DFT results

Q: What does HSE06 give for PdS2Cl6 [#12]?
A: The calculated smallest direct gap is 2.41 eV.

Q: What does HSE06 give for defect chalcopyrite Ga2MgSe4?
A: The calculated smallest direct gap is 2.88 eV, the ρ is 4.40 g/cm^3 and the E_compound − E_competing phases is -18 meV/atom.
Experimentally, it has a band gap of 2.96 eV (defect chalcopyrite-like, tetragonal, powder, 300 K, UV-Vis-NIR diffuse reflectance).

Q: What does HSE06 give for VAgK2Se4 [#70]?
A: The calculated smallest direct gap is 1.59 eV.

Task: estimate the HSE06 result for RhNaK2F6 [#9].
Answer: calculated smallest direct gap 4.63 eV